Simulation summary

With HSE06@PBE, we obtain for the Li2ZnGeO4 (010) surface (space group C2/m, No. 12) (t_film = 5.8 Å) a calculated smallest valence-to-conduction band gap at the same k-point of 4.505 eV.
Calculations on the (110) surface of CsCl-type IrGa (space group Pm-3m) (10.8 Å film) with GGA-PBE yield a mean nearest-neighbour distance of 2.588 Å, a separation of the film's two opposite outermost atomic planes of 9.101 Å and a shortest interatomic distance d_min of 2.531 Å.
Calculations on the (010) surface of TaNbW2O8 (space group Cmm2) (10.5 Å film) with GGA-PBE yield a WF of 4.40 eV.
With GGA-PBE, we obtain for ZrTiSnSiO8 (space group I-4m2, No. 119) a frequency of the highest optical mode at Γ in the computed cell of 897.6 cm-1 and a reciprocal of the direction-averaged inverse hole effective mass of 3.674 m0.
With GGA-PBEsol, we obtain for CdPbSnS3 (space group Pm, No. 6) (remark: doubtful: it includes the strain energy of another functional's geometry) an energy of mixing ΔE_mix (reference states: Pb2SnS3 and Cd2SnS3, both in space group P21/m) of 32.52 meV/atom.
Calculations on RbNiFeAs2 (space group I-4m2) with GGA-PBE yield a mean atomic volume of 21.1 A^3/atom.
With GGA-PBE, we obtain for Ta2O5 (space group Pmmn, No. 59) a length of lattice vector a of 3.871 Å, a b lattice parameter of 13.13 Å and a c-axis length of 3.897 Å.
With HSE06@PBE, we obtain for the ZnTe (10-10) surface (space group P6_3mc, No. 186) (t_film = 7.4 Å) a calculated band-gap energy of 2.29 eV. Measurements on bulk ZnTe (cubic, F-43m) find a band gap of 2.28 eV (300 K, direct).
Calculations on w-BN with WC yield a calculated band-gap energy of 5.08 eV. In the lab, BN (h-BN, P63/mmc) shows a band gap of 6.1 eV.
With PW91, we obtain for alpha-CuInSe2 a calculated band-gap energy of 0.00 eV. In experiments on it, the band gap is 1.04 eV (chalcopyrite, 300 K).
Calculations on Ca6SiGeO2 (space group Imm2, No. 44) with PBE+D3(BJ) yield a mean atomic volume of 20.8 A^3/atom.
With GGA-PBEsol, we obtain for O_{N} in ordered Ta0.5Nb0.5N (space group P-6, No. 174) (substitution level 1/18) a substitutional energy of -0.79 eV.
With GGA-PBEsol, we obtain for Li2CrF6 (space group P4_2/mnm, No. 136) a maximum atom-resolved spin moment of 1.607 μB.
Calculations on As_{Al} in CsCl-type RuAl (substitution level 1/16) with GGA-PBE yield an average DOS within approximately ±0.4 eV of the Fermi level of 0.674 states/eV per atom.
Calculations on Se_{P} in MoP (space group P3m1, No. 156) (substitution level 1/18) with GGA-PBEsol yield a substitutional energy of 1.44 eV.
Calculations on CdMgAlGa3O8 (space group R3m, No. 160) with LDA yield a heat of formation of -2.47 eV per atom.
Calculations on a two-dimensional crystal of orthorhombic TlI (2 layers thick) with rev-vdW-DF2 yield a mean nearest-neighbour distance of 3.318 Å, a separation of the outermost nuclei along the surface normal of 10.11 Å and an average layer spacing d_avg of 6.505 Å.
With MACE-MPA-0+D3(BJ) (machine-learned potential), we obtain for Mg2Zn2S3Se (space group Amm2) a mean atomic volume of 21.8 A^3/atom.
With GGA-PBEsol, we obtain for the RhNiAs (100) surface (space group P4/nmm, No. 129) (t_film = 8.9 Å) a surface formation energy of 1.77 J/m2.
With r²SCAN, we obtain for TiNbGe4 (space group F222) a calculated band-gap energy of 0.00 eV.
With B3LYP, we obtain for WMoO6 (space group P4mm) a calculated maximum bandgap in the neighbourhood of the Fermi energy of 1.581 eV and a calculated gap between the highest occupied and lowest unoccupied levels of 1.581 eV.
Calculations on a (001) thin film of ZrNi (roughly 8 Å in thickness, outermost Ni sites occupied by Si) with LDA yield an average DOS within approximately ±0.2 eV of the Fermi level of 1.043 states/eV per atom.
Calculations on Si substituting for P (site 1 of 3) in In3Al2P3As2 (space group Cm) (11.1% Si) with r²SCAN yield a length of lattice vector a of 13.65 Å, a b lattice parameter of 4.090 Å, a c-axis length of 10.08 Å, an average nearest-neighbor distance at the 4-coordinate dopant site of 2.543 Å and a ΔV/V (per-atom volumes) of 0.493 %.
With GGA-PBEsol, we obtain for the (11-20) surface of Pb4SnS2Te3 (space group R-3m) (8.8 Å film) an EA of 3.78 eV.
Calculations on Ga_{Al} in B2 NiAl (Ga doping level: 12.5%) with LDA yield an average DOS within approximately ±0.4 eV of the Fermi level of 0.440 states/eV per atom.
With MACE-MPA-0 (machine-learned potential), we obtain for Y2TaNbO8 (space group P-1, No. 2) (remark: doubtful: the cell and its end members may not have kept one structure) an energy of mixing ΔE_mix (reference states: YNbO4 and YTaO4, both in space group P21/c) of -0.253 meV/atom.
With HSE06@PBE, we obtain for a (110) thin film of AlAs (roughly 12 Å in thickness, outermost As sites occupied by Sb) a calculated band-gap energy of 1.11 eV.
With revPBE, we obtain for In_{Mo} in ordered W0.5Mo0.5C (space group P-3m1, No. 164) (In doping level: 25%) an average DOS within approximately ±0.4 eV of the Fermi level of 0.306 states/eV per atom.
Calculations on the α-LiGaO2 (11-20) surface (space group R-3m, No. 166) (t_film = 8.7 Å) with GGA-PBEsol yield a calculated smallest valence-to-conduction band gap at the same k-point of 2.664 eV. Experiment gives bulk LiGaO2 (orthorhombic, Pna21) a band gap of 5.6 eV.
With HSEsol, we obtain for HfPtSe4 (space group P2/m, No. 10) a calculated band-gap energy of 0.48 eV.
With rev-vdW-DF2, we obtain for TaWSe4 (space group P-6m2, No. 187) a length of lattice vector a of 3.376 Å and a c-axis length of 12.97 Å.
Calculations on Ti_{Ga} in Ag2InGaTe4 (space group I-4, No. 82) (substitution level 1/5) with GGA-PBEsol (remark: doubtful: the moment doesn't fit the electron count, so bands are partly filled on this k-mesh) yield a calculated maximum bandgap in the neighbourhood of the Fermi energy of 0.435 eV and a calculated gap between the highest occupied and lowest unoccupied levels of 0.000 eV. When AgGa0.5In0.5Te2 (alloy, I-42d) is measured, the band gap is 1.16 eV (film, 295 K, optical absorption edge).